Computed values

Formula; Space group; Functional; Remark; Result; expt.
CdTiO₃; P-31c, no. 163; r2SCAN meta-GGA; -; "theoretical density 5.82 g/cm^3; cohesive energy 5.36 eV per atom"; CdTiO3 (orthorhombic, Pnma): density 6.5 g/cm³ (298 K)
SrMg₂Cu₃As₃; P4/nmm, no. 129; HSE06 hybrid DFT; -; atomic volume 18.6 Å³/atom; -
Pb₂InTaO₆; P2₁/c, no. 14; r2SCAN meta-GGA; -; magnetic moment per atom 0.00 μB per atom; -
Cs₂Mn₃S₄; Ibam, no. 72; DFT (PBE); -; atomic volume 25.9 Å³/atom; volume 26.86 Å³/atom (diffraction)
Rb2I3Br3; P21/m; HSE06 hybrid DFT; -; calculated electronic band gap 2.80 eV; -
MnCo₃Ge₂; Immm, no. 71; r2SCAN meta-GGA; -; enthalpy of formation -0.17 eV per atom; -
BaSF; C2/m, no. 12; DFT (PBE); -; atomic volume 23.3 Å³/atom; volume 22.68 Å³/atom (293 K, diffraction)
rhombohedral LaAlO₃; R-3c, no. 167; HSE06 hybrid DFT; -; calculated electronic band gap 5.48 eV; band gap 5.6 eV (perovskite)
V₂F₅; P2₁/c, no. 14; r2SCAN+U; -; calculated direct gap E_g^dir 0.19 eV; -
Ni₂B; I4/mcm, no. 140; PBEsol+DMFT at 600 K with a fixed double counting, paramagnetic; -; "DMFT-calculated electronic gap of the paramagnet 0.0 eV; m*/m_band (DMFT) 1.4; DMFT electronic specific heat coefficient per formula unit 5.6 mJ/(mol K²); largest equal-time local moment ⟨m_z²⟩^(1/2) from dynamical mean-field theory (DMFT) 1.04 Bohr magnetons; maximum single-axis long-lived local moment of the paramagnetic phase from DMFT 0.1 Bohr magnetons"; band gap 0 eV (metallic, no gap)
AgAl₃S₅; P2₁, no. 4; HSE06 hybrid DFT; -; calculated direct gap E_g^dir 3.49 eV; -
K₂PdBr₃F₃; R3m, no. 160; DD-r2SCANH with spin-orbit coupling; -; minimum direct energy gap less the fundamental gap with the dielectric-dependent hybrid DD-r²SCANH 0.16 eV; -
GdPd₂Ge₂; I4/mmm, no. 139; r2SCAN meta-GGA; -; "largest local moment 7.13 Bohr magnetons; saturation magnetization 0.00 T; magnitude of the spin polarization at the Fermi level 0.0 %; energy by which FM order is favored over the best competing order -9 meV per magnetic atom"; -
W₈Os₂C₇; R-3m, no. 166; r2SCAN meta-GGA; -; atomic volume 11.2 Å³/atom; -
ZrIrTe; P4/nmm, no. 129; r2SCAN+rVV10; -; enthalpy of formation -0.76 eV per atom; -
ErOBr; R-3m; DFT (PBE); -; "theoretical density 6.39 g/cm^3; energy relative to competing phases -64 meV/atom"; -
CrTiF₅; C2/c, no. 15; r2SCAN meta-GGA; -; "theoretical density 3.35 g/cm^3; energy relative to competing phases 36 meV/atom; cohesive energy 5.03 eV per atom"; -
W₃Mo₂Cl₁₅; C2/m, no. 12; r2SCAN linear response; -; θ_CW (linear response) -446 K; -
FrLiMgI₄; Ama2, no. 40; HSE06 hybrid DFT; -; calculated direct gap E_g^dir 4.91 eV; -
NaCuZnF₆; R-3, no. 148; r2SCAN meta-GGA; -; enthalpy of formation -2.28 eV per atom; -
LiMnCl₄; P2₁2₁2, no. 18; r2SCAN+U; -; atomic volume 21.7 Å³/atom; -
NaAg₃Te₂; P321, no. 150; r2SCAN+rVV10; -; enthalpy of formation -0.29 eV per atom; -
La₂NiMnO₆; P6₃/mmc, no. 194; r2SCAN+rVV10; -; magnetic moment per atom 0.00 μB per atom; La2NiMnO6 (P21/c): saturation moment per atom 0.439 μB (polycrystal, 5 K, magnetization up to 5 T)
RbMnF₆; P-1, no. 2; r2SCAN+U; the magnetic order is undecided; magnetic moment per atom 0.25 μB per atom; -